Computed values

Within r²SCAN, In2AsSb in P-4m2 (at 4.5 GPa) is found to have a calculated band gap of 0.15 eV. Experiment gives InAs0.50Sb0.50 (alloy, zinc blende, F-43m) a band gap of 0.11 eV (film, 5 K, magneto-infrared transmission). ordered Si₀.₃₇₅Ge₀.₆₂₅ in Pmm2, orthorhombic ((100) plane strained biaxially by -0.75%) was studied in PET-OMat-S (machine-learned potential), where its volume equals 22.1 Å³ per atom. Within optB88-vdW, a sheet of SnSSe (-2.4% uniaxial strain along a shortest lattice vector) (remark: doubtful) is found to have an ionization energy of 6.71 eV. Within HSE06, Al2 In1 N4 Sc1 in I-4, tetragonal (+1.2% uniaxial strain parallel to [001]) is found to have a calculated band gap of 3.74 eV. Co1 Ni1 Si2 Ta1 in I-4m2, tetragonal was studied in SevenNet-0 (machine-learned potential) (remark: doubtful: it relaxed to a cell whose proportions differ from the given one's by over 8%), where its elastic constant C11 equals 213.1 GPa, its elastic constant C12 equals 224.2 GPa, its elastic constant C13 equals 168.6 GPa, its elastic constant C33 equals 250.7 GPa and its elastic constant C44 equals 31.18 GPa. AlGaHfMoO8 in Cm (-1.2% biaxial strain in the (010) plane) was studied in PBEsol, where its volume equals 12.0 Å³ per atom. Within LDA, cubic perovskite BaRuO3 in Pm-3m (remark: doubtful) is found to have a density of states within about 0.2 eV of the Fermi level of 1.005 states/eV per atom, a shear modulus (Hill average) of 79.50 GPa, a Young's modulus (Hill average) of 210.9 GPa, an elastic constant C11 of 276.9 GPa, an elastic constant C12 of 166.0 GPa and an elastic constant C44 of 101.2 GPa. MgZnO2 in P3m1 was studied in PBEsol (remark: doubtful: it includes the strain energy of another functional's geometry), where its formation energy equals -2.11 eV per atom. Within PBEsol, C1 Ge5 Si6 in P3m1, trigonal ((0001) plane strained biaxially by +3%) is found to have a volume of 20.5 Å³ per atom. LiAgSe in F-43m was studied in HSE06, where its calculated band gap equals 1.27 eV. Heusler Co₂MnGa was studied in PBEsol, where its density of states within about 0.2 eV of the Fermi level equals 0.588 states/eV per atom, its mean Fermi velocity equals 1.911 10⁵ m/s, its spin polarisation near the Fermi level equals 69.58 % and its largest spin moment on one atom equals 2.628 μB. Experiment gives it an ordered moment of 3 μB (L21, for Mn). Within LDA, Heusler ScNi₂In is found to have a density of states within about 0.2 eV of the Fermi level of 0.586 states/eV per atom and a mean Fermi velocity of 5.003 10⁵ m/s. K1 O6 Sn2 Y1 in Amm2, orthorhombic (initial space group Cm) was studied in MACE-MPA-0 (machine-learned potential), where its formation energy equals -2.19 eV per atom. 4H-elemental silver (P63/mmc before relaxation) was studied in r²SCAN, where its bulk modulus equals 104 GPa. As measured, Ag (fcc, Fm-3m) has a bulk modulus of 100 GPa. Within LDA, KLiPdBr4 in Pmmm (remark: without LO-TO splitting) is found to have a highest zone-center phonon of 274 cm⁻¹. Hf1 N3 Ta2 in P-3m1, trigonal was studied in PBE, where its formation energy equals -1.15 eV per atom. Within LDA, a two-dimensional crystal of Nb1 O4 V1 is found to have a work function of 7.63 eV. Within WC, zinc blende cadmium telluride (-4.5% uniaxial strain parallel to [111]) is found to have an energy relative to the unstrained cell of 11.02 meV/atom and a uniaxial stress, positive in tension of -2.219 GPa. Al1 Au1 F4 in Cmmm, orthorhombic was studied in SevenNet-0+D3(BJ) (machine-learned potential) (remark: without LO-TO splitting), where its highest zone-center phonon equals 591 cm⁻¹. Cu2 Ga1 O4 Sc1 in P-3m1, trigonal was studied in GW (G0W0 from PBE), where its calculated smallest direct gap equals 2.862 eV. Within PBE, Al3B4N6P in Imm2 (+1% biaxial strain in the (100) plane) is found to have a lattice constant a of 2.752 Å, a lattice constant b of 2.901 Å, a lattice constant c of 30.64 Å, a density of 3.248 g/cm³, a mean distance to the nearest neighbour of 1.715 Å and a shortest distance from B to its first shell of neighbours of 1.624 Å. TaNbO5 in Pm was studied in BLYP (remark: doubtful), where its hole mass (harmonic mean over directions) equals 2.216 m_e. Within r²SCAN, Co4HfZrSi4 in C2/m (+2% biaxial strain in the (010) plane) is found to have a lattice constant a of 10.48 Å, a lattice constant b of 3.654 Å, a lattice constant c of 7.566 Å, a density of 7.597 g/cm³, a mean distance to the nearest neighbour of 2.359 Å and a shortest distance from Zr to its first shell of neighbours of 2.889 Å. Na3PS4 in I-42m was studied in PET-MAD-S 1.6+D3(BJ) (machine-learned potential), where its volume equals 24.9 Å³ per atom. Experimentally, Na3PS4 (P-421c) has a volume of 21.44 Å³/atom (300 K, diffraction). Within HSE06@PBE, Al1 Ga1 O3 in R3c, rhombohedral is found to have a calculated band gap of 5.71 eV. Experiment gives Al1 Ga1 O3 (alloy, R-3c) a band gap of 6.45 eV (film, XPS energy-loss onset). Al2 As2 Bi1 In1 in P3m1, trigonal (at the lattice parameters of InAl₂As₂Sb) was studied in LDA, where its density of states within about 0.2 eV of the Fermi level equals 0.167 states/eV per atom. Within r²SCAN, N1 Ru2 in R-3m, rhombohedral ([0001]–[1-100] shear strain: +5.4%) is found to have a density of states within about 0.2 eV of the Fermi level of 1.032 states/eV per atom, a mean Fermi velocity of 4.344 10⁵ m/s, an energy relative to the unstrained cell of 4.383 meV/atom and a shear stress of 2.191 GPa. Within PBE+D3(BJ), Mo3 S6 Se2 W1 in Pmm2, orthorhombic ([100]–[001] shear strain: +3.6%) is found to have a calculated band gap of 0.79 eV. Within PBEsol+D3(BJ), B1 Ga1 P2 in R3m, rhombohedral is found to have a volume of 15.5 Å³ per atom. Within PBEsol, CdHgPBr in Pmm2 (+0.5% uniaxial strain along [010]) is found to have a longest distance from Br to its first shell of neighbours of 3.072 Å and a mean transverse strain of -0.181 %. Within PBEsol, Cu6FeGeS8 in F-43m (at 5 GPa) is found to have a volume of 16.5 Å³ per atom. Within r²SCAN, F12 Ge1 Ni3 Rb2 in R-3m, rhombohedral is found to have a largest spin moment on one atom of 1.760 μB.